Calculated properties

Mn5Co6Ga in P-3m1 / r2SCAN / modulus of rigidity 105 GPa / Young modulus 265 GPa
rhombohedral Zr6Ti12O in #166, (01-12) surface / r2SCAN / surface energy σ 1.9 J m-2
TaSb2 in C2/m, (10-1) surface / r2SCAN / surface energy σ 0.9 J m-2
zinc-blende ZnSe / evGW0 / calculated energy gap 2.9 eV; vs experimental value: band gap 2.69 eV (direct)
orthorhombic NaTaO3 in #62 / HSE06 / calculated energy gap 4.2 eV; vs experimental value: band gap 4.0 eV (perovskite, approximate)
β′-MgAg, (110) surface / r2SCAN / E_vac − E_F 4.1 eV
monoclinic Sr2Ti6O13 in #12 / Meep, on r2SCAN with the gap of HSE06 / extinction ratio of the wire grid at 248 nm 9.4 dB / wire-grid polarizer transmittance at 248 nm 71 %
orthorhombic ScZr2N2 in #71, (103) surface / r2SCAN / E_vac − E_F 2.9 eV
triclinic Mn7(PO4)6 in #2 / r2SCAN+U / heat of formation -2.4 eV atom⁻¹
tetragonal Tl2GeTe5 in #127 / r2SCAN+rVV10 / bulk elastic modulus 26 GPa
BaSrMgWO6 in F-43m / r2SCAN / mean atomic volume 13 Å³/atom
monoclinic Rb2W2O7 in #14 / r2SCAN / largest principal value of the r2SCAN BTE lattice thermal conductivity tensor at room temperature 3.83 W/(m K)
SmAlO3 in Pnma / PBE0 (remark: without LO-TO splitting) / maximum zone-center phonon frequency (no LO-TO splitting) 760 1/cm
Ba2Ni2Zn in R-3m, (0001) surface / r2SCAN+rVV10 / surface energy σ 0.3 J m-2
orthorhombic Y3WO7 in #63 / r2SCAN+U, with HSE06's ε∞ / static dielectric constant 50
Mn2Pd4AlSn in R-3m / r2SCAN / resistivity–MFP product 12.0 10⁻¹⁶ Ω m² / product of bulk resistivity and mean free path along the most favourable axis 11.3 10⁻¹⁶ Ω m² / resistivity scaling figure of merit ρ_0 × λ (worst axis) 13.8 10⁻¹⁶ Ω m² / spin polarization of the current (negative for minority spin) 45 %
NaMnGe2O6 in C2/c / r2SCAN / maximum atomic magnetic moment μ_max 3.28 μ_B / saturation magnetization 0.40 T / energy of the lowest non-ferromagnetic order relative to the ferromagnetic state 2 meV per magnetic atom; vs experimental value: ordered moment 1.92 μB (for Mn, 3 K, neutron powder diffraction)
hexagonal Zr3SiC2 in #194 / r2SCAN / mean atomic volume 15 Å³/atom
trigonal ZrSnSe4 in #164 / r2SCAN / magnetic moment per atom 0.0 μB/atom
wurtzite CdS / Boltzmann equation in r2SCAN+rVV10 / coherence fraction κ_C/(κ_P + κ_C) at room temperature from r2SCAN BTE calculations 0.42 % / ratio of largest to smallest principal lattice thermal conductivity at room temperature from the phonon Boltzmann equation at the r²SCAN level 1.08 / lowest directional κ_L at room temperature (r2SCAN, phonon BTE) 10.42 W/(m K) / mean relative phonon linewidth at room temperature (dispersion-corrected r2SCAN) 0.9 % / isotropic average of the lattice thermal conductivity tensor at room temperature (Boltzmann transport, r2SCAN meta-GGA) 10.70 W/(m K); vs experimental value: thermal conductivity 20 W/(m K) (300 K, approximate)
Sr4Cd3Tl in I4/mmm / r2SCAN / spin polarization of the current (negative for minority spin) 0.00 % / minimum directional plasma frequency 3.94 eV / maximum directional plasma frequency ω_p,max 3.97 eV / resistivity–MFP product 20.0 10⁻¹⁶ Ω m² / product of bulk resistivity and mean free path along the most favourable axis 19.3 10⁻¹⁶ Ω m² / resistivity scaling figure of merit ρ_0 × λ (worst axis) 21.7 10⁻¹⁶ Ω m²
orthorhombic NaBi3O4Cl2 in #38 / HSE06 / calculated energy gap 3.5 eV; vs experimental value: NaBi3O4Cl2 (alloy, I4/mmm): band gap 3.04 eV (UV-vis diffuse reflectance)
Cs2Se5 in P212121 / r2SCAN+rVV10 / maximum M_2 (longitudinal acoustic mode) 869.84 10⁻¹⁵ s³/kg / maximum Brillouin figure of merit n⁷p²/(ρv) 3868 10⁻⁹ m² s/kg / pressure dependence of the mean index of refraction d⟨n⟩/dP 136.44 10⁻³ per GPa
rhombohedral Ge5Te6 in #166 / r2SCAN+D4 / magnetic moment per atom 0.0 μB/atom
tetragonal Zr4Cu2In5 in #139 / r2SCAN / volumetric mass density 7.93 g cm⁻³ / energy relative to the most stable decomposition products 128 meV per atom / energy of cohesion 4.11 eV atom⁻¹ / Fermi-level density of states 0.60 per eV per atom
orthorhombic ScHf3N in #31, (010) surface / r2SCAN / surface energy σ 1.6 J m-2
melilite-type Ba2ZnGe2OS6 / r2SCAN+rVV10 / volumetric mass density 3.89 g cm⁻³ / energy relative to the most stable decomposition products -9 meV per atom / energy of cohesion 4.44 eV atom⁻¹; vs experimental value: density 3.74 g/cm³ (tetragonal, experimental, direct measurement)
monoclinic Sr4Pd5Zn3 in #6 / r2SCAN / magnetic moment per atom 0.0 μB/atom
2H-SiC, temperature: 300 / Boltzmann equation in r2SCAN / isotropic average of the lattice thermal conductivity tensor at room temperature (Boltzmann transport, r2SCAN meta-GGA) 477.10 W/(m K) / lowest directional κ_L at room temperature (r2SCAN, phonon BTE) 428.65 W/(m K) / ratio of largest to smallest principal lattice thermal conductivity at room temperature from the phonon Boltzmann equation at the r²SCAN level 1.17 / mean fractional phonon linewidth at room temperature from r²SCAN Boltzmann transport calculations 0.13 % / coherence fraction κ_C/(κ_P + κ_C) at room temperature from r2SCAN BTE calculations 0.01 %; vs experimental value: SiC (phase not stated): thermal conductivity 4.9 W/(cm K) (substrate)
rhombohedral LaPr3Al4O12 in #155, (10-11) surface / r2SCAN / surface energy σ 1.7 J m-2
tetragonal WNi6Al in #123, (111) surface, non-spin-polarized / r2SCAN / E_vac − E_F 4.8 eV
tetragonal Cu8Al in #139, (211) surface / r2SCAN / surface energy σ 1.7 J m-2